Compound & Space group & Method & Bulk modulus B [GPa] & measured \\
\hline
triclinic Na$_{4}$Ge$_{2}$Te$_{5}$ & P$\bar{1}$, triclinic & r2SCAN+rVV10 & 20 & - \\
trigonal MgIr$_{2}$O$_{6}$ & P$\bar{3}$1m, trigonal & r²SCAN & 130 & - \\
rhombohedral Ca$_{3}$YTe$_{4}$ & R$\bar{3}$m, rhombohedral & r2SCAN+rVV10 & 47 & - \\
hexagonal LaNi$_{6}$Ge$_{4}$ & P$\bar{6}$m2, hexagonal & r²SCAN & 155 & - \\
cubic Li$_{2}$CuGe & F$\bar{4}$3m, cubic & r²SCAN & 68 & - \\
orthorhombic Sc$_{5}$Al & Cmmm, orthorhombic & r²SCAN & 62 & - \\
hexagonal LaNi$_{5}$In & P6$_{3}$/mmc, hexagonal & r²SCAN & 132 & - \\
X2-Lu$_{2}$SiO$_{5}$ & C2/c, monoclinic & r²SCAN & 110 & bulk modulus 113 GPa (polycrystal, 295 K, impulse excitation) \\
olivine MgMnGeO$_{4}$ & - & r2SCAN+U & 121 & - \\
monoclinic La$_{3}$AsTe$_{3}$ & P2$_{1}$/m, monoclinic & r2SCAN+rVV10 & 38 & - \\
rhombohedral BaPb$_{2}$(CO$_{3}$)$_{2}$F$_{2}$ & R$\bar{3}$m, rhombohedral & r2SCAN+rVV10 & 60 & - \\
NiV2O6 & C2/m & r2SCAN+U & 64 & - \\